Simulation summary

## LaHS2 [P21/m]
BLYP results
volume per atom: 24.1 Å³/atom

## KTlAgTaSe4 [I222]
TM results
volume per atom: 26.4 Å³/atom

## Ag3AuS2 [R32]
DFT-r2SCAN results
volume per atom: 23.7 Å³/atom
experimental value: Ag3AuS2 (P4132): volume = 19.13 Å³/atom (diffraction)

## Hf3TiN4 [Pmm2]
DFT-PBEsol results
volume per atom: 10.9 Å³/atom